Calculated properties

titanium trisulfide (TiS3) (P21/m, #11) by r2SCAN-L (remark: without LO-TO splitting) -> highest optical phonon frequency at Γ 556 cm⁻¹; vs experiment: highest zone-centre phonon 559 cm⁻¹ (Ag diatomic S-S stretch, Raman)
monoclinic lithium carbonate by vdW-DF2 -> a-axis lattice constant 8.411 Å, cell length b 5.023 Å, lattice parameter c 6.276 Å, interaxial angle β 114.35 °; vs experiment: a = 8.345, b = 4.975, c = 6.16 Å (4 K, neutron powder diffraction, on the paper's own axes)
rock-salt lithium iodide by r2SCAN+rVV10 -> computed bandgap energy 5.0 eV; vs experiment: band gap 6.1 eV (NaCl structure)
ZrW2O8 (P213), on the r2SCAN structure by LAK -> computed bandgap energy 4.3 eV; vs experiment: band gap 4.0 eV
hexagonal titanium diboride by LAK -> G_iso 274 GPa, Young's modulus of a randomly oriented polycrystal 611 GPa, polycrystalline Poisson's ratio ν 0.113, C11 689 GPa, C12 61.6 GPa, C13 104 GPa; vs experiment: shear modulus 230 GPa (300 K), Young's modulus 560 GPa (hexagonal), Poisson's ratio 0.11 (polycrystal), C11 654.4 GPa (single crystal, 300 K), C12 48.98 GPa (single crystal, 300 K), C13 99 GPa (hexagonal)
ZnCr2Se4 (Fd-3m, #227) by SCAN -> Cr spin magnetic moment m_s 2.84 Bohr magnetons; vs experiment: ordered moment 3.04 μB (for Cr, 1.5 K, powder neutron diffraction)
Ba2YCu3O7 (Pmmm) by DFT-PBE (remark: the same as without the splitting, since it is a metal in PBE) -> maximum Gamma-point phonon wavenumber with the LO-TO correction 551 cm⁻¹
Fe2BP3O12 (P63/m, #176) by DFT-PBEsol -> computed bandgap energy 1.2 eV
zinc-blende CuCl (F-43m) by MS2 -> computed direct band gap 0.65 eV; vs experiment: band gap 3.31 eV
periclase (magnesium oxide) by DFT-r2SCAN -> total (electronic + ionic) dielectric constant 10; vs experiment: static permittivity 9.65 (298 K, dielectric measurement)
TbN (Fm-3m) by rVV10 -> E_f -1.8 eV/atom; vs experiment: formation enthalpy -332 kJ/mol (rock salt)
PrFe4P12 (Im-3, #204) by r2SCAN, Reuss's bound at 300 K -> compression modulus 157 GPa